Crystal & Symmetry & System & Method & Result & expt. \\
\hline
calcium magnesium palladium silicide (CaMgPd2Si2) & P-3m1 & - & HSE06 & density of states within about 0.2 eV of the Fermi level 0.346 states/eV per atom & - \\
WTa2Mo6 & P-31m & - & r2SCAN & density of states within about 0.2 eV of the Fermi level 0.450 states/eV per atom & - \\
ZrReSeTe3 & P3m1 & - & LDA+SOC & density of states within about 0.2 eV of the Fermi level 0.601 states/eV per atom & - \\
intermetallic MgZrIrCo & F-43m & - & MS2 & density of states within about 0.2 eV of the Fermi level 0.225 states/eV per atom; mean Fermi velocity 2.990 10⁵ m/s & - \\
hafnium nickel antimonide (HfNi6Sb) & P4/mmm & - & HSE06 & density of states within about 0.2 eV of the Fermi level 0.295 states/eV per atom & - \\
palladium selenide (Pd4Se) & P-421c & -3% (001) biaxial strain & HSE06 & density of states within about 0.2 eV of the Fermi level 0.339 states/eV per atom; energy relative to the unstrained cell 13.88 meV/atom; mean in-plane stress, positive in tension -4.412 GPa & - \\
BaGaGeF & P4/nmm & - & r2SCAN & density of states within about 0.2 eV of the Fermi level 0.096 states/eV per atom & - \\
zirconium niobium carbide (ZrNbC) & P-62m & at the lattice parameters of ZrWC & rev-vdW-DF2 & density of states within about 0.2 eV of the Fermi level 0.822 states/eV per atom & - \\
SrCaAl2 & Amm2 & - & WC & density of states within about 0.2 eV of the Fermi level 0.553 states/eV per atom; mean Fermi velocity 4.939 10⁵ m/s & - \\
CuFe & Cmmm & - & PBEsol & density of states within about 0.2 eV of the Fermi level 0.815 states/eV per atom; spin polarisation near the Fermi level -56.39 %; largest spin moment on one atom 2.457 μB & Fe0.5Cu0.5 (alloy, Fm-3m): ordered moment = 2.35 μB (for Fe, low-temperature saturation magnetization) \\
intermetallic ZrPtCu2 & P4/mmm & - & SCAN & density of states within about 0.2 eV of the Fermi level 0.965 states/eV per atom & - \\
intermetallic NiMgZn5 & P4/mmm & at the lattice parameters of NiAgZn5 & HSE06 & density of states within about 0.2 eV of the Fermi level 0.299 states/eV per atom & - \\
intermetallic WMo2 & P4/nmm & at the lattice parameters of TaMo2 & HSE06 & density of states within about 0.2 eV of the Fermi level 0.466 states/eV per atom & - \\
Sn2GeSi & Fmm2 & -1.5% biaxial strain in the (100) plane, other dimensions held & r2SCAN & density of states within about 0.2 eV of the Fermi level 0.071 states/eV per atom; energy relative to the unstrained cell 5.508 meV/atom; mean in-plane stress, positive in tension -1.965 GPa & - \\
intermetallic Rh5Al3 & Cmmm & - & r2SCAN+SOC & density of states within about 0.2 eV of the Fermi level 0.547 states/eV per atom & - \\
Ti3Sn & Pm-3m & +1% uniaxial strain along [111], other dimensions held & HSE06 & density of states within about 0.2 eV of the Fermi level 0.846 states/eV per atom; energy relative to the unstrained cell 1.501 meV/atom; uniaxial stress, positive in tension 2.563 GPa & - \\